First-principles data

Task: estimate the hybrid DFT (HSE06) result for IrSe2 in Pnma.
Answer: calculated E_g (direct) 1.17 eV

Q: What does DFT (r2SCAN) give for TlAgTe₂ in I-4m2?
A: The formation energy from the elements is -0.04 eV/atom.
In experiments on TlAgTe2 (I-4m2), the formation enthalpy is -62.1 kJ/mol, or -0.1609 eV/atom (298 K, EMF).

Q: What does revTPSS give for GaAs (gallium(III) arsenide)?
A: The a is 5.675 Å.
Experimentally, GaAs (F-43m) has a = 5.653 Å (300 K, bulk).

Q: What does PBE+D3 give for matlockite-type BaClF in P4/nmm?
A: The C33 is 65.2 GPa, the C44 is 19.4 GPa and the C66 is 23.2 GPa.
When BaClF (P4/nmm) is measured, the C33 is 65.6 GPa (sound velocities), the C44 is 20.4 GPa (sound velocities) and the C66 is 23.8 GPa (sound velocities).

Q: What does GLLB-SC give for Na₃VB₆O₁₃ in P2₁2₁2₁ (on the r2SCAN structure)?
A: The calculated energy band gap is 5.40 eV.

Q: What does optB88-vdW give for FePS₃ (iron phosphorus trisulfide) in C2/m (remark: without LO-TO splitting)?
A: The ω_max(Γ) is 516 cm⁻¹.
As measured, it has a highest zone-centre phonon of 580 cm⁻¹ (at room temperature, by Raman scattering, on a single crystal).

Q: What does hybrid DFT (HSE06) give for perovskite holmium cobaltite (remark: 4f levels left out)?
A: The calculated E_g (direct) is 3.25 eV.

Q: What does optB86b-vdW give for Mn5Si3-type Zr₅Si₃ in P6₃/mcm?
A: The a is 7.974 Å and the length of lattice vector c is 5.544 Å.
Experiment gives Zr5Si3 (P63/mcm) a = 7.88 Å (Mn5Si3 type, carbon-stabilised).

Q: What does SCAN give for rock-salt TiN in Fm-3m (remark: the same as its TO mode, since it is a metal in this method)?
A: The longitudinal-optical (LO) phonon frequency at the Brillouin zone center is 531 cm⁻¹.

Q: What does PBE+D3 give for half-Heusler TiNiSn in F-43m?
A: The speed of sound for longitudinal waves is 5.65 km s⁻¹, the v_T is 3.17 km s⁻¹ and the θ_Debye is 409 K.
Measurements on it find a Debye temperature of 417 K (calorimetric, low-temperature specific heat).

Task: estimate the r²SCAN+D4 result for cubic strontium titanium oxide in Pm-3m.
Answer: maximum Gamma-point phonon wavenumber with the LO-TO correction 779 cm⁻¹

Task: estimate the PBE0 result for gamma-Ni₃₁Si₁₂.
Answer: G (polycrystalline average) 63.3 GPa, isotropic Young's modulus 173 GPa, ν_iso 0.368, C11 316 GPa, C12 183 GPa and C13 170 GPa
In experiments on Ni31Si12 (P321), the Young's modulus is 177 GPa (average in polycrystalline thin film).